Calculated properties

Li2CuO2 (lithium cuprate) [C2/m, #12]
functional: r2SCAN+U
shear modulus μ: 57 GPa
Young's modulus E: 143 GPa

Ba2 Ge18 Ir18 K3 Na3 Sr4 [Cmm2, #35]
functional: DFT (r2SCAN)
V/N: 20.8 Å³/atom

Fe2TiO4 (iron orthotitanate) [C2/m, #12]
functional: r2SCAN+U
V/N: 11.1 Å³/atom
observed: Fe2TiO4 (Fd-3m): volume = 11.14 Å³/atom (diffraction)

ordered AgHg0.5Zn0.5F2 [I-42m, #121]
functional: DFT (r2SCAN)
remark: without LO-TO splitting
highest phonon wavenumber at q = 0 (without LO–TO splitting): 462 1/cm

Mn1 Nb8 S8 Ta7 [P4mm, #99]
functional: r2SCAN+rVV10
remark: the magnetic order is undecided
net spin moment: 0.13 Bohr magnetons per atom

Co1 Fe3 O12 Sc3 Sn1 [P63mc, #186]
functional: r2SCAN+U
crystal density: 4.92 g cm⁻³
energy above the lowest-energy combination of other phases: 51 meV per atom

Ag2 Ba1 O8 Te2 [C2, #5]
functional: hybrid DFT (HSE06)
computed E_gap: 2.63 eV

Cu3 Lu5 O12 [P1, #1]
functional: r2SCAN+U
formation enthalpy: -2.66 eV/atom

Nb2 O7 Sm2 [Fd-3m, #227]
functional: DFT (r2SCAN)
crystal density: 6.95 g cm⁻³
energy above the lowest-energy combination of other phases: 75 meV per atom
total DOS at the Fermi energy: 0.03 per eV per atom

P4Se2S8 [I41/amd]
functional: DFT (r2SCAN)
bulk modulus B0: 4 GPa

Yb2Si2O7 (ytterbium disilicate) [C2/m, #12]
functional: DFT (r2SCAN)
remark: the magnetic order is undecided
largest site-resolved magnetic moment: 0.95 μ_B
μ_0M_s: 0.00 T

PbGe2O6 [P21212], (011) surface, another cut
functional: DFT (r2SCAN)
surface energy γ: 1.28 J/m2

Nb9O21(AsO4) [I-4]
functional: r2SCAN+rVV10
V/N: 13.4 Å³/atom

Ag1 B1 Se3 Zn1 [I-4, #82]
functional: r2SCAN+rVV10
crystal density: 5.81 g cm⁻³
energy above the lowest-energy combination of other phases: 38 meV per atom
energy of cohesion: 3.56 eV/atom

Co1 Fe4 Nb2 Zr1 [R3m, #160]
functional: DFT (r2SCAN)
V/N: 14.4 Å³/atom

Sr2MgAlN3 [Pc]
functional: DFT (r2SCAN)
crystal density: 4.28 g cm⁻³
energy of cohesion: 4.39 eV/atom